According to Boltzmann equation in r2SCAN, CuZn$_3$RhO$_5$ in P3m1 (temperature: 300) has a lattice thermal conductivity (κ$_{xx}$ + κ$_{yy}$ + κ$_{zz}$)/3 at room temperature in r2SCAN of 26.3 W/mK, a smallest principal value of the lattice thermal conductivity tensor at room temperature from the Boltzmann transport equation with r²SCAN of 16.27 W/mK, a κ$_{ph}$ anisotropy ratio (max/min, 300 K, r2SCAN-BTE) of 1.92, an average relative linewidth ⟨Γ/ω⟩ at room temperature from the r2SCAN phonon Boltzmann equation of 0.6 % and a Wigner coherence term as a fraction of the total lattice thermal conductivity at room temperature (r2SCAN, Boltzmann transport) of 1 %.

At the Boltzmann equation in r2SCAN level, NaSnP in P6$_3$mc shows a lattice thermal conductivity (κ$_{xx}$ + κ$_{yy}$ + κ$_{zz}$)/3 at room temperature in r2SCAN of 3.77 W/mK.

According to Boltzmann equation in r2SCAN, dimagnesium titanate in Imma (temperature: 300) has a lattice thermal conductivity (κ$_{xx}$ + κ$_{yy}$ + κ$_{zz}$)/3 at room temperature in r2SCAN of 16.3 W/mK, a smallest principal value of the lattice thermal conductivity tensor at room temperature from the Boltzmann transport equation with r²SCAN of 14.97 W/mK, a κ$_{ph}$ anisotropy ratio (max/min, 300 K, r2SCAN-BTE) of 1.21, an average relative linewidth ⟨Γ/ω⟩ at room temperature from the r2SCAN phonon Boltzmann equation of 1.1 % and a Wigner coherence term as a fraction of the total lattice thermal conductivity at room temperature (r2SCAN, Boltzmann transport) of 5 %.

At the Boltzmann equation in r2SCAN level, M'-LuTaO4 in P2/c (temperature: 300) shows a lattice thermal conductivity (κ$_{xx}$ + κ$_{yy}$ + κ$_{zz}$)/3 at room temperature in r2SCAN of 4.8 W/mK, a smallest principal value of the lattice thermal conductivity tensor at room temperature from the Boltzmann transport equation with r²SCAN of 2.93 W/mK, a κ$_{ph}$ anisotropy ratio (max/min, 300 K, r2SCAN-BTE) of 2.09, an average relative linewidth ⟨Γ/ω⟩ at room temperature from the r2SCAN phonon Boltzmann equation of 2.3 % and a Wigner coherence term as a fraction of the total lattice thermal conductivity at room temperature (r2SCAN, Boltzmann transport) of 7 %.

According to Boltzmann equation in r2SCAN, MoPN in P63mc (temperature: 300) has a lattice thermal conductivity (κ$_{xx}$ + κ$_{yy}$ + κ$_{zz}$)/3 at room temperature in r2SCAN of 75.5 W/mK, a smallest principal value of the lattice thermal conductivity tensor at room temperature from the Boltzmann transport equation with r²SCAN of 68.90 W/mK, a κ$_{ph}$ anisotropy ratio (max/min, 300 K, r2SCAN-BTE) of 1.29, an average relative linewidth ⟨Γ/ω⟩ at room temperature from the r2SCAN phonon Boltzmann equation of 0.2 % and a Wigner coherence term as a fraction of the total lattice thermal conductivity at room temperature (r2SCAN, Boltzmann transport) of 0.0 %.

At the Boltzmann equation in r2SCAN level, platinic oxide in C2/m (temperature: 300) shows a lattice thermal conductivity (κ$_{xx}$ + κ$_{yy}$ + κ$_{zz}$)/3 at room temperature in r2SCAN of 100.2 W/mK.

At the Boltzmann equation in r2SCAN level, YbHfO3 in Pnma (temperature: 300) shows a lattice thermal conductivity (κ$_{xx}$ + κ$_{yy}$ + κ$_{zz}$)/3 at room temperature in r2SCAN of 5.31 W/mK, a smallest principal value of the lattice thermal conductivity tensor at room temperature from the Boltzmann transport equation with r²SCAN of 5.10 W/mK, a κ$_{ph}$ anisotropy ratio (max/min, 300 K, r2SCAN-BTE) of 1.10, a mean phonon Γ/ω (r2SCAN, 300 K) of 2.5 % and a Wigner coherence term as a fraction of the total lattice thermal conductivity at room temperature (r2SCAN, Boltzmann transport) of 7 %.

According to Boltzmann equation in r2SCAN, FeAsTe in P21/c has a lattice thermal conductivity (κ$_{xx}$ + κ$_{yy}$ + κ$_{zz}$)/3 at room temperature in r2SCAN of 17.7 W/mK.

At the Boltzmann equation in r2SCAN level, Na$_2$InNpO$_6$ in P2$_1$/c (temperature: 300) shows a lattice thermal conductivity (κ$_{xx}$ + κ$_{yy}$ + κ$_{zz}$)/3 at room temperature in r2SCAN of 3.25 W/mK, a smallest principal value of the lattice thermal conductivity tensor at room temperature from the Boltzmann transport equation with r²SCAN of 3.14 W/mK, a κ$_{ph}$ anisotropy ratio (max/min, 300 K, r2SCAN-BTE) of 1.07, a mean phonon Γ/ω (r2SCAN, 300 K) of 3.8 % and a Wigner coherence term as a fraction of the total lattice thermal conductivity at room temperature (r2SCAN, Boltzmann transport) of 17 %.

At the Boltzmann equation in r2SCAN level, BaPdF$_4$ in I4/mcm (temperature: 300) shows a lattice thermal conductivity (κ$_{xx}$ + κ$_{yy}$ + κ$_{zz}$)/3 at room temperature in r2SCAN of 2.64 W/mK.

At the Boltzmann equation in r2SCAN level, cadmium zirconate in R3c (temperature: 300) shows a lattice thermal conductivity (κ$_{xx}$ + κ$_{yy}$ + κ$_{zz}$)/3 at room temperature in r2SCAN of 5.75 W/mK.

At the Boltzmann equation in r2SCAN level, AlSiP$_3$ in Pnma shows a lattice thermal conductivity (κ$_{xx}$ + κ$_{yy}$ + κ$_{zz}$)/3 at room temperature in r2SCAN of 11.35 W/mK.

At the Boltzmann equation in r2SCAN level, ZnICl in Pna21 (temperature: 300) shows a lattice thermal conductivity (κ$_{xx}$ + κ$_{yy}$ + κ$_{zz}$)/3 at room temperature in r2SCAN of 0.75 W/mK.

At the Boltzmann equation in r2SCAN level, half-Heusler zirconium nickel stannide in F-43m (temperature: 300) shows a lattice thermal conductivity (κ$_{xx}$ + κ$_{yy}$ + κ$_{zz}$)/3 at room temperature in r2SCAN of 17.9 W/mK. Experimentally, ZrNiSn (F-43m) has a thermal conductivity of 11.4 W/(m K) (295 K, quoted from Shen et al.).

At the Boltzmann equation in r2SCAN level, WFeSi in F-43m (temperature: 300) shows a lattice thermal conductivity (κ$_{xx}$ + κ$_{yy}$ + κ$_{zz}$)/3 at room temperature in r2SCAN of 37.7 W/mK.

According to Boltzmann equation in r2SCAN, BaTe$_2$O$_5$ in P2/c (temperature: 300) has a lattice thermal conductivity (κ$_{xx}$ + κ$_{yy}$ + κ$_{zz}$)/3 at room temperature in r2SCAN of 1.94 W/mK, a smallest principal value of the lattice thermal conductivity tensor at room temperature from the Boltzmann transport equation with r²SCAN of 1.40 W/mK, a κ$_{ph}$ anisotropy ratio (max/min, 300 K, r2SCAN-BTE) of 2.04, an average relative linewidth ⟨Γ/ω⟩ at room temperature from the r2SCAN phonon Boltzmann equation of 3.2 % and a Wigner coherence term as a fraction of the total lattice thermal conductivity at room temperature (r2SCAN, Boltzmann transport) of 15 %.

At the Boltzmann equation in r2SCAN level, CuZn$_2$GaTe$_4$ in I-42m (temperature: 300) shows a lattice thermal conductivity (κ$_{xx}$ + κ$_{yy}$ + κ$_{zz}$)/3 at room temperature in r2SCAN of 12.2 W/mK, a smallest principal value of the lattice thermal conductivity tensor at room temperature from the Boltzmann transport equation with r²SCAN of 12.07 W/mK, a κ$_{ph}$ anisotropy ratio (max/min, 300 K, r2SCAN-BTE) of 1.01, an average relative linewidth ⟨Γ/ω⟩ at room temperature from the r2SCAN phonon Boltzmann equation of 1.0 % and a Wigner coherence term as a fraction of the total lattice thermal conductivity at room temperature (r2SCAN, Boltzmann transport) of 1 %.

At the Boltzmann equation in r2SCAN level, zinc-blende ZnO shows a lattice thermal conductivity (κ$_{xx}$ + κ$_{yy}$ + κ$_{zz}$)/3 at room temperature in r2SCAN of 52.98 W/mK. When ZnO (hexagonal, P63mc) is measured, the thermal conductivity is 54 W/(m K) (300 K, mean over crystal axes).

At the Boltzmann equation in r2SCAN level, CuZn$_3$GaS$_5$ in C222$_1$ (temperature: 300) shows a lattice thermal conductivity (κ$_{xx}$ + κ$_{yy}$ + κ$_{zz}$)/3 at room temperature in r2SCAN of 15.5 W/mK, a smallest principal value of the lattice thermal conductivity tensor at room temperature from the Boltzmann transport equation with r²SCAN of 14.23 W/mK, a κ$_{ph}$ anisotropy ratio (max/min, 300 K, r2SCAN-BTE) of 1.14 and an average relative linewidth ⟨Γ/ω⟩ at room temperature from the r2SCAN phonon Boltzmann equation of 2.1 %.

According to Boltzmann equation in r2SCAN, CuZn2RhO4 in R-3m (temperature: 300) has a lattice thermal conductivity (κ$_{xx}$ + κ$_{yy}$ + κ$_{zz}$)/3 at room temperature in r2SCAN of 29.2 W/mK, a smallest principal value of the lattice thermal conductivity tensor at room temperature from the Boltzmann transport equation with r²SCAN of 19.15 W/mK, a κ$_{ph}$ anisotropy ratio (max/min, 300 K, r2SCAN-BTE) of 1.78, an average relative linewidth ⟨Γ/ω⟩ at room temperature from the r2SCAN phonon Boltzmann equation of 0.6 % and a Wigner coherence term as a fraction of the total lattice thermal conductivity at room temperature (r2SCAN, Boltzmann transport) of 1 %.

At the Boltzmann equation in r2SCAN level, behierite (tantalum orthoborate) (temperature: 300) shows a lattice thermal conductivity (κ$_{xx}$ + κ$_{yy}$ + κ$_{zz}$)/3 at room temperature in r2SCAN of 46.1 W/mK, a smallest principal value of the lattice thermal conductivity tensor at room temperature from the Boltzmann transport equation with r²SCAN of 43.10 W/mK, a κ$_{ph}$ anisotropy ratio (max/min, 300 K, r2SCAN-BTE) of 1.21, an average relative linewidth ⟨Γ/ω⟩ at room temperature from the r2SCAN phonon Boltzmann equation of 0.6 % and a Wigner coherence term as a fraction of the total lattice thermal conductivity at room temperature (r2SCAN, Boltzmann transport) of 1 %.

At the Boltzmann equation in r2SCAN level, Cd$_4$Al$_6$O$_{12}$Se in I-43m (temperature: 300) shows a lattice thermal conductivity (κ$_{xx}$ + κ$_{yy}$ + κ$_{zz}$)/3 at room temperature in r2SCAN of 7.8 W/mK, a smallest principal value of the lattice thermal conductivity tensor at room temperature from the Boltzmann transport equation with r²SCAN of 7.79 W/mK, a κ$_{ph}$ anisotropy ratio (max/min, 300 K, r2SCAN-BTE) of 1.00, an average relative linewidth ⟨Γ/ω⟩ at room temperature from the r2SCAN phonon Boltzmann equation of 1.3 % and a Wigner coherence term as a fraction of the total lattice thermal conductivity at room temperature (r2SCAN, Boltzmann transport) of 4 %.

According to Boltzmann equation in r2SCAN, CdTh(PO$_4$)$_2$ in P-1 (temperature: 300) has a lattice thermal conductivity (κ$_{xx}$ + κ$_{yy}$ + κ$_{zz}$)/3 at room temperature in r2SCAN of 2 W/mK, a smallest principal value of the lattice thermal conductivity tensor at room temperature from the Boltzmann transport equation with r²SCAN of 1.70 W/mK, a κ$_{ph}$ anisotropy ratio (max/min, 300 K, r2SCAN-BTE) of 1.37, a mean phonon Γ/ω (r2SCAN, 300 K) of 2.7 % and a Wigner coherence term as a fraction of the total lattice thermal conductivity at room temperature (r2SCAN, Boltzmann transport) of 20 %.

At the Boltzmann equation in r2SCAN level, half-Heusler titanium cobalt antimonide shows a lattice thermal conductivity (κ$_{xx}$ + κ$_{yy}$ + κ$_{zz}$)/3 at room temperature in r2SCAN of 24.99 W/mK. Experimentally, it has a thermal conductivity of 19 W/(m K) (polycrystal, 295 K).

According to Boltzmann equation in r2SCAN, SrBeF4 in P21/c (temperature: 300) has a lattice thermal conductivity (κ$_{xx}$ + κ$_{yy}$ + κ$_{zz}$)/3 at room temperature in r2SCAN of 1.7 W/mK, a smallest principal value of the lattice thermal conductivity tensor at room temperature from the Boltzmann transport equation with r²SCAN of 1.53 W/mK, a κ$_{ph}$ anisotropy ratio (max/min, 300 K, r2SCAN-BTE) of 1.25, an average relative linewidth ⟨Γ/ω⟩ at room temperature from the r2SCAN phonon Boltzmann equation of 4.2 % and a Wigner coherence term as a fraction of the total lattice thermal conductivity at room temperature (r2SCAN, Boltzmann transport) of 25 %.

At the Boltzmann equation in r2SCAN level, PbB$_2$O$_3$F$_2$ in P31m shows a lattice thermal conductivity (κ$_{xx}$ + κ$_{yy}$ + κ$_{zz}$)/3 at room temperature in r2SCAN of 9.22 W/mK.

According to Boltzmann equation in r2SCAN, omeiite (OsAs2) in Pnnm (temperature: 300) has a lattice thermal conductivity (κ$_{xx}$ + κ$_{yy}$ + κ$_{zz}$)/3 at room temperature in r2SCAN of 29.5 W/mK, a smallest principal value of the lattice thermal conductivity tensor at room temperature from the Boltzmann transport equation with r²SCAN of 27.57 W/mK, a κ$_{ph}$ anisotropy ratio (max/min, 300 K, r2SCAN-BTE) of 1.12, an average relative linewidth ⟨Γ/ω⟩ at room temperature from the r2SCAN phonon Boltzmann equation of 0.3 % and a Wigner coherence term as a fraction of the total lattice thermal conductivity at room temperature (r2SCAN, Boltzmann transport) of 0.0 %.

At the Boltzmann equation in r2SCAN level, PtGeS in Pca2$_1$ (temperature: 300) shows a lattice thermal conductivity (κ$_{xx}$ + κ$_{yy}$ + κ$_{zz}$)/3 at room temperature in r2SCAN of 22.7 W/mK, a smallest principal value of the lattice thermal conductivity tensor at room temperature from the Boltzmann transport equation with r²SCAN of 19.14 W/mK, a κ$_{ph}$ anisotropy ratio (max/min, 300 K, r2SCAN-BTE) of 1.34, an average relative linewidth ⟨Γ/ω⟩ at room temperature from the r2SCAN phonon Boltzmann equation of 0.3 % and a Wigner coherence term as a fraction of the total lattice thermal conductivity at room temperature (r2SCAN, Boltzmann transport) of 0.0 %.

According to Boltzmann equation in r2SCAN, CsSrBiO$_3$ in P3 (temperature: 300) has a lattice thermal conductivity (κ$_{xx}$ + κ$_{yy}$ + κ$_{zz}$)/3 at room temperature in r2SCAN of 1.47 W/mK, a smallest principal value of the lattice thermal conductivity tensor at room temperature from the Boltzmann transport equation with r²SCAN of 0.73 W/mK, a κ$_{ph}$ anisotropy ratio (max/min, 300 K, r2SCAN-BTE) of 2.54, an average relative linewidth ⟨Γ/ω⟩ at room temperature from the r2SCAN phonon Boltzmann equation of 4.0 % and a Wigner coherence term as a fraction of the total lattice thermal conductivity at room temperature (r2SCAN, Boltzmann transport) of 13 %.

According to Boltzmann equation in r2SCAN, LaBN$_2$ in R-3m (temperature: 300) has a lattice thermal conductivity (κ$_{xx}$ + κ$_{yy}$ + κ$_{zz}$)/3 at room temperature in r2SCAN of 16.6 W/mK, a smallest principal value of the lattice thermal conductivity tensor at room temperature from the Boltzmann transport equation with r²SCAN of 15.45 W/mK, a κ$_{ph}$ anisotropy ratio (max/min, 300 K, r2SCAN-BTE) of 1.23, an average relative linewidth ⟨Γ/ω⟩ at room temperature from the r2SCAN phonon Boltzmann equation of 1.4 % and a Wigner coherence term as a fraction of the total lattice thermal conductivity at room temperature (r2SCAN, Boltzmann transport) of 1 %.

At the Boltzmann equation in r2SCAN level, Cs$_2$RbSbO$_3$ in P2$_1$3 (temperature: 300) shows a lattice thermal conductivity (κ$_{xx}$ + κ$_{yy}$ + κ$_{zz}$)/3 at room temperature in r2SCAN of 0.68 W/mK, a smallest principal value of the lattice thermal conductivity tensor at room temperature from the Boltzmann transport equation with r²SCAN of 0.68 W/mK, a κ$_{ph}$ anisotropy ratio (max/min, 300 K, r2SCAN-BTE) of 1.00, an average relative linewidth ⟨Γ/ω⟩ at room temperature from the r2SCAN phonon Boltzmann equation of 6.7 % and a Wigner coherence term as a fraction of the total lattice thermal conductivity at room temperature (r2SCAN, Boltzmann transport) of 28 %.

At the Boltzmann equation in r2SCAN level, NaAlSi$_2$S$_6$ in Cc (temperature: 300) shows a lattice thermal conductivity (κ$_{xx}$ + κ$_{yy}$ + κ$_{zz}$)/3 at room temperature in r2SCAN of 1.19 W/mK, a smallest principal value of the lattice thermal conductivity tensor at room temperature from the Boltzmann transport equation with r²SCAN of 0.82 W/mK, a κ$_{ph}$ anisotropy ratio (max/min, 300 K, r2SCAN-BTE) of 1.87, an average relative linewidth ⟨Γ/ω⟩ at room temperature from the r2SCAN phonon Boltzmann equation of 3.2 % and a Wigner coherence term as a fraction of the total lattice thermal conductivity at room temperature (r2SCAN, Boltzmann transport) of 23 %.